DFT results

Formula & Space group & Case & experimental value & Functional & Remark & Volume per atom [Å^3/atom] \\
\hline
SnSi$_4$C$_5$ & P3m1, #156 & - & - & GFN1-xTB (tight binding) & - & 11.6 \\
Hf$_2$Ni$_3$Si$_4$ & Cmce, #64 & (001) biaxial strain, ε = +3% & - & PET-MAD-S 1.6 (machine-learned potential) & - & 13.8 \\
α-quartz SiO2 & P3221 & - & volume = 12.57 Å³/atom (diffraction) & PBE+D3 & - & 12.8 \\
WSiC2 & P3m1 & - & - & PBEsol & - & 11.4 \\
ScGa2AlS6 & R3 & - & - & PET-MAD-S 1.6 (machine-learned potential) & - & 18.7 \\
PbSi$_3$C$_2$Ge$_2$ & Cmm2, #35 & uniaxial strain ∥ [001]: -2% & - & SevenNet-l3i5 (machine-learned potential) & doubtful: it relaxed to a cell whose proportions differ from the given one's by over 8% & 17.6 \\
fcc calcium & - & uniaxial strain ∥ [001]: -1% & unstrained Ca (Fm-3m): volume = 43.34 Å³/atom (diffraction) & PBE & - & 42.2 \\
Sr$_2$HfZrO$_6$ & I4/m, #87 & (001) biaxial strain, ε = +1.6% & - & LDA & - & 13.6 \\
Ca2SbPSe6 & Fm-3m & - & - & SevenNet-0 (machine-learned potential) & - & 27.0 \\
KCoFeF$_6$ & P321, #150 & - & - & PBE+U & - & 14.9 \\
AuAlHf$_2$O$_6$ & Pmm2, #25 & at a pressure of 5 GPa & - & PBEsol & doubtful & 12.5 \\
InAl$_5$Sb$_6$ & P31m, #157 & (10$\bar{1}$0) biaxial strain, ε = +2.4% & - & AM05 & - & 31.5 \\
BaCaZr$_2$O$_6$ & Fm$\bar{3}$m, #225 & - & - & PBEsol & - & 14.2 \\
PtOTe & P3m1, #156 & - & - & rev-vdW-DF2 & - & 16.5 \\
In$_3$ClBr$_2$ & P$\bar{6}$m2, #187 & - & - & PET-OMat-S (machine-learned potential) & - & 36.2 \\
hafnium diselenide & Pa$\bar{3}$, #205 & - & - & LDA & - & 22.7 \\